HSE06 run on Ti4BN3 in Pm-3m, cubic, cell parameters taken from Hf4BN3 finished: calculated band gap = 0.00 eV
PET-OMat-S (machine-learned potential) run on CaMg2Sb2 in P-3m1, trigonal, +1.5% axial strain along [11-20] at fixed cross-section finished: energy relative to the unstrained cell = 1.517 meV/atom, uniaxial stress, positive in tension = 1.114 GPa
LDA run on MnGa in Cmcm, +2.4% shear strain between [100] and [010] finished: net moment = 1.30 μB per atom
HISS run on Sc3SiTe2 in C2/m, monoclinic finished: volume = 23.6 Å³ per atom
r2SCAN run on Sr2Zn3O5 in Immm finished: transverse speed of sound in a polycrystal = 3.161 km/s, elastic Debye temperature = 447.9 K
LDA run on CdZnSi2SbP3 in P1, triclinic finished: lowest optical phonon at the zone centre (negative if imaginary) = 67.84 cm⁻¹
PBEsol run on Mg2Zn3S4Se in R3m, rhombohedral, cell parameters taken from Mg2Cd3S4Se (remark: without LO-TO splitting) finished: top optical phonon = 333 cm⁻¹
BLYP run on AuSe2 in P63/mmc, hexagonal finished: volume = 27.2 Å³ per atom
r2SCAN+D3(BJ)-ATM run on Ba2ZnO2Br2 in C2/m, monoclinic, cell parameters taken from Sr2ZnO2Br2 (remark: without LO-TO splitting) finished: top optical phonon = 733 cm⁻¹
DSH run on diamond (C) finished: calculated band gap = 5.59 eV [experimental value: band gap 5.5 eV (diamond)]
PBEsol run on BaZnOSe in Cmcm, orthorhombic finished: calculated smallest direct gap = 1.766 eV
LDA run on GaB3P4 in Cm, monoclinic finished: shear modulus (Hill average) = 110.7 GPa, Young's modulus (Hill average) = 264.0 GPa, highest zone-centre vibration of the computed cell = 749.4 cm⁻¹, energy of mixing from BP and GaP in the P63mc structure = 220.5 meV/atom, Poisson's ratio (Hill average) = 0.193, Vickers hardness (empirical estimate) = 16.71 GPa